{"compound": "tetragonal Cu2ZnSnO4", "space_group": "P4mm", "method": "PBE+D3(BJ)", "mean atomic volume [A^3/atom]": 14}
{"compound": "tetragonal CsRbOs4O12", "space_group": "I-4m2", "system": "-2% biaxial strain parallel to (001)", "method": "PBEsol", "mean atomic volume [A^3/atom]": 14}
{"compound": "monoclinic ordered Al0.25In0.75N", "space_group": "Cm", "system": "-0.75% biaxial strain parallel to (010)", "method": "r2SCAN", "mean atomic volume [A^3/atom]": 14}
{"compound": "monoclinic RuCo3Si8", "space_group": "C2/m", "method": "PBE", "mean atomic volume [A^3/atom]": 13}
{"compound": "tetragonal Ag2InN2I", "space_group": "I-4m2", "method": "SevenNet-0 (machine-learned potential)", "mean atomic volume [A^3/atom]": 18}
{"compound": "cubic perovskite PbSnO3", "system": "input space group Pmmm, No. 47", "observed": "PbSnO3 (Fd-3m): volume = 15.39 Å³/atom (diffraction)", "method": "MACE-MPA-0 (machine-learned potential)", "mean atomic volume [A^3/atom]": 14}
{"compound": "triclinic ordered Hf0.25Zr0.75Se2", "space_group": "P1", "method": "AM05", "mean atomic volume [A^3/atom]": 23}
{"compound": "monoclinic Ge5Si6", "space_group": "C2/c", "system": "at 6 GPa", "method": "MACE-MPA-0 (machine-learned potential)", "mean atomic volume [A^3/atom]": 17}
{"compound": "tetragonal HgCuAs", "space_group": "P4/nmm", "system": "at 1.5 GPa", "method": "PBE", "mean atomic volume [A^3/atom]": 19}
{"compound": "cubic ordered InAs0.25P0.75", "space_group": "P-43m", "method": "PET-MAD-S 1.6 (machine-learned potential)", "mean atomic volume [A^3/atom]": 26}
{"compound": "trigonal CaMg2Bi2", "space_group": "P-3m1", "observed": "volume = 29.57 Å³/atom (173 K, diffraction)", "method": "PET-OMat-S (machine-learned potential)", "mean atomic volume [A^3/atom]": 31}
{"compound": "TiV2NbO8", "space_group": "C2/m", "system": "+0.5% biaxial strain in the (010) plane", "method": "PET-OMat-S (machine-learned potential)", "mean atomic volume [A^3/atom]": 11}